First-principles data

Ag2KSbS4 (#121); r2SCAN-L; E_form: -0.47 eV atom⁻¹
rock-salt TiN (Fm-3m); AM05; E_form: -1.82 eV atom⁻¹ [experimental value: formation enthalpy -80.5 kcal/mol (face-centred cubic)]
Ru2VGe (Fm-3m); PET-OMat (a learned potential that was trained on PBE), at its own relaxed structure and not DFT's; E_form: -0.33 eV atom⁻¹
Ag2Lu (#139); BLYP; E_form: -0.35 eV atom⁻¹
KTP-type TlTiO5P; HSE06, corrected for spin-orbit coupling; E_form: -2.44 eV atom⁻¹
YCl3 (#12); DFT-PBEsol; E_form: -2.36 eV atom⁻¹ [experimental value: formation enthalpy -974.3 kJ/mol (298 K)]
Na5Al3F14 (P4/mnc); LAK; E_form: -3.60 eV atom⁻¹ [experimental value: formation enthalpy -7581.4 kJ/mol (chiolite, single crystal, 298.15 K, solid-electrolyte emf)]
NbCuK2S4 (#70); BEEF-vdW; E_form: -1.11 eV atom⁻¹
CuBaSeF (#129); r2SCAN+D4; E_form: -2.25 eV atom⁻¹
B1 SrO; optB88-vdW; E_form: -3.06 eV atom⁻¹ [experimental value: formation enthalpy -592 kJ/mol (298 K, Kubaschewski thermochemical tables)]
WAg2O4 (#34); DFT-HSE06; E_form: -1.26 eV atom⁻¹ [experimental value: WAg2O4 (phase not stated): formation enthalpy -221.2 kcal/mol (298 K)]
Ba2B10O17 (#2); rVV10; E_form: -2.70 eV atom⁻¹